## Ga4Al3N7 [R3m, #160]
r2SCAN meta-GGA results
electron effective mass m*: 0.36 mₑ

## Mg4IrCu3 [P4/mmm, #123]
DFT-LDA results
DOS within ~0.2 eV of EF: 0.396 states/eV per atom

## In3AlGaP2As3 [Pm, #6], uniaxially strained by -0.8% along [001]
r2SCAN meta-GGA results
orientationally averaged effective hole mass (harmonic average): 0.154 mₑ
ΔE vs. the undeformed cell: 0.550 meV atom⁻¹
axial stress under uniaxial loading (tensile positive): -0.907 GPa

## LiNi2IO6 [R3, #146]
PET-OMat-S (machine-learned potential) results
volume: 11 Å3/atom

## SrSnO3 [R-3]
PET-MAD-S 1.6 (machine-learned potential) results
volume: 15 Å3/atom
experiment: SrSnO3 (Pnma): volume = 13.07 Å³/atom (diffraction)

## Sr4SSe3 [Cmmm]
PET-OMAD-S (machine-learned potential) results
lowest zone-center optical phonon frequency (negative if imaginary): 68.09 cm^-1

## In3As2Sb [Immm]
HISS results
DOS within ~0.2 eV of EF: 0.418 states/eV per atom

## NiZn7 [Fm-3m, #225]
PBEsol+DMFT results
largest local d moment surviving at long times in the paramagnet: 0.030 μ_B
highest instantaneous on-site magnetic moment of the d electrons: 0.887 μ_B
quasiparticle mass enhancement: 1.061